PBEsol predicts that hexagonal tantalum arsenide (TaAs) (#187) has a ΔE_f of -0.61 eV atom⁻¹. r2SCAN gives triclinic GeMoO₄ (#2) a D_calc of 6.34 g/cm3, an energy relative to competing phases of 22 meV per atom and a crystal binding energy relative to isolated atoms of 5.42 eV atom⁻¹. r2SCAN predicts that tetragonal FeHfSrBaPN₂H (#129) has a cell volume per atom of 17.4 Å³ per atom. r2SCAN predicts that hexagonal IrGe (#194) has a D_calc of 13.60 g/cm3, a crystal binding energy relative to isolated atoms of 5.78 eV atom⁻¹ and a total DOS at the Fermi energy of 0.341 per eV per atom. a fit to the RPA's screening (on r2SCAN's bands) gives hexagonal potassium chlorate (KClO₃) (#174) a range-separation parameter of 1.31 Å⁻¹. r2SCAN predicts that the (110) surface of MnAl3 (Pm-3m) has a work function Φ of 4.16 eV. HSE06 predicts that Zn2SiO4 (Fddd) has a calculated band gap of 4.38 eV. In experiments on Zn2SiO4 (willemite, R-3), the band gap is 5.4 eV. HSEsol predicts that tetragonal InCuCs₂Cl₆ (#139) has a ΔE_f of -1.54 eV atom⁻¹. r2SCAN+rVV10 gives Cs2SrCdI6 (I4/m) a rigidity modulus of 7 GPa and a Young's modulus of elasticity of 18 GPa. r2SCAN predicts that monoclinic RhGaF₆ (#14) has a D_calc of 5.13 g/cm3, an energy relative to competing phases of 4 meV per atom and a crystal binding energy relative to isolated atoms of 4.05 eV atom⁻¹. r2SCAN predicts that rhombohedral Be₂Mo₂TiC₄ (#166) has a net magnetic moment μ of 0.00 μB/atom. r2SCAN predicts that orthorhombic Ba₂Ge₂Bi (#26) has a D_calc of 5.68 g/cm3, an energy relative to competing phases of 8 meV per atom and a crystal binding energy relative to isolated atoms of 3.63 eV atom⁻¹. r2SCAN gives orthorhombic NbCuO₄ (#74) a D_calc of 4.65 g/cm3, an energy relative to competing phases of 108 meV per atom and a crystal binding energy relative to isolated atoms of 5.45 eV atom⁻¹. r2SCAN predicts that tetragonal IrOsTi₃ (#99) has a rigidity modulus of 115 GPa and a Young's modulus of elasticity of 294 GPa. r2SCAN predicts that K2MgNbTe4 (I-42m) has a cell volume per atom of 34.6 Å³ per atom. r2SCAN gives rhombohedral La₂Sr₃As₄ (#146) a D_calc of 5.12 g/cm3, an energy relative to competing phases of 74 meV per atom and a crystal binding energy relative to isolated atoms of 4.25 eV atom⁻¹. r2SCAN gives monoclinic iron trigallide (FeGa₃) (#13) a ΔE_f of 0.05 eV atom⁻¹. Measurements on FeGa3 (P42/mnm) find a formation enthalpy of -99.2 kJ/mol (powder, 298 K, direct synthesis calorimetry). r2SCAN predicts that the triclinic GeSe₂S(100) surface (#2) has a γ_surf of 0.04 J m-2. r2SCAN+rVV10 gives monoclinic IrScSbTe₅ (#12) a ΔE_f of -0.53 eV atom⁻¹. r2SCAN+U predicts that Cu5MnFe4In10O25 (Amm2) (remark: the magnetic order is undecided) has a maximum local moment m_max of 3.84 μB, a volume magnetization μ_0M of 0.08 T and an energy advantage of parallel spin alignment over the best alternative arrangement of -191 meV per magnetic atom. diffusion Monte Carlo on cohesion (with LDA's fixed nodes, against r2SCAN) gives triclinic B₄₆C₁₃ (#1) a DMC correction to E_coh of -0.14 eV atom⁻¹. r2SCAN+U gives orthorhombic Ni₂CuO₃ (#40) a net magnetic moment μ of 0.00 μB/atom. r2SCAN+U+rVV10 gives orthorhombic antimony trioxide (Sb₂O₃) (#56) a cell volume per atom of 16.3 Å³ per atom. As measured, it has a volume of 16.56 Å³/atom (diffraction). r2SCAN+rVV10 predicts that orthorhombic ScYTe₃ (#43) has a cell volume per atom of 32.1 Å³ per atom.